Calculated properties

Sr2GaTaO6 (I4/m, #87) by r2SCAN meta-GGA → ε_∞ (r2SCAN) 4.17
ZrW7S16 (R3m), (0001) surface by r²SCAN+rVV10 → surface energy σ 0.2 J m-2
Ruddlesden-Popper Ba2SnO4 (I4/mmm), (001) surface by r2SCAN meta-GGA → χ (semilocal DFT) 0.58 eV, ionization energy (IE) calculated with a semilocal XC functional 3.98 eV
scheelite-type KTcO4 by r²SCAN+rVV10 → density 3.43 g/cc, E_compound − E_competing phases -155 meV/atom, cohesive energy of the solid 5.01 eV per atom
HfTaNb (P4/nmm, #129), (001) face, slab: large by RPBE → RPBE adsorption energy of O -2.477 eV
CuAu-type LiBi, (110) face by r2SCAN meta-GGA → WF 3.9 eV
HgZn3O4 (Pmn21) by r2SCAN meta-GGA → B_0 134 GPa
Zn2SnGeN4 (Pc, #7) by r2SCAN meta-GGA → density 6.34 g/cc, E_compound − E_competing phases 5 meV/atom, cohesive energy of the solid 3.86 eV per atom
Bi2SeS2 (R3m, #160), (01-18) face by r²SCAN+D4 → surface energy σ 0.4 J m-2
Cd2Si2AsP3 (C2, #5) by HSE06 with spin-orbit coupling where it matters, at 300 K → HSE06 density-of-states hole mass m_dh 0.40 m_0
Ta2S (P4/nmm, #129) by r²SCAN+rVV10 → B_0 105 GPa
BiNbO4 (P-1, #2) by r2SCAN meta-GGA → calculated bandgap 3.0 eV; vs experiment: optical gap = 3.36 eV (at an unstated temperature, by diffuse reflectance, on a polycrystal)
TlHo5Te4 (I4/m, #87) by r²SCAN+rVV10 → cell volume per atom 29 Å3/atom
ZrOS (P213, #198) by r2SCAN meta-GGA → optical dielectric constant entering the Fröhlich polaron model 7.01, static dielectric constant used in the polaron calculation 16.9, average LO phonon energy 60 meV
ZnAl10O16 (R3m, #160) by r²SCAN+rVV10 → density 3.94 g/cc, E_compound − E_competing phases 35 meV/atom, cohesive energy of the solid 6.36 eV per atom
Sb2Te3 (C2/m, #12) by r²SCAN+D4 → ΔH_f -0.1 eV per atom; vs experiment: Sb2Te3 (rhombohedral, R-3m): formation enthalpy = -56.5 kJ/mol (298 K)